Calculated properties

TiW3 (Immm) was studied in DFT-r2SCAN, where its bulk modulus K equals 256 GPa.
Within DFT-r2SCAN, Fe<sub>6</sub>Ge<sub>5</sub>Li (R-3m) is found to have a bulk modulus K of 115 GPa.
Within DFT-r2SCAN, C<sub>2</sub>TaZr<sub>2</sub> (C2/c) is found to have a bulk modulus K of 190 GPa.
Within DFT-r2SCAN, BBaNaO<sub>3</sub> (C2/m) is found to have a bulk modulus K of 73 GPa.
orthorhombic SiSe2 (Ibam) was studied in r²SCAN+rVV10, where its bulk modulus K equals 15 GPa.
Mn<sub>2</sub>O<sub>8</sub>V<sub>3</sub> (P6<sub>3</sub>mc) was studied in DFT-r2SCAN, where its bulk modulus K equals 148 GPa.
Within DFT-r2SCAN, C<sub>2</sub>GaSnV<sub>4</sub> (P-6m2) is found to have a bulk modulus K of 167 GPa.
Within DFT-r2SCAN, AlFe<sub>4</sub>Mg (F-43m) is found to have a bulk modulus K of 111 GPa.
CuNi<sub>9</sub>O<sub>10</sub> (P-1) was studied in r²SCAN+U, where its bulk modulus K equals 209 GPa.
orthorhombic NiSiTi was studied in DFT-r2SCAN, where its bulk modulus K equals 187 GPa.
Fe<sub>2</sub>O<sub>5</sub>Te (P2<sub>1</sub>/c) was studied in r²SCAN+U, where its bulk modulus K equals 102 GPa.
Within DFT-r2SCAN, Ni3Sn-type Al<sub>3</sub>La is found to have a bulk modulus K of 65 GPa. In the lab, it shows a bulk modulus of 63 GPa (high-pressure equation of state).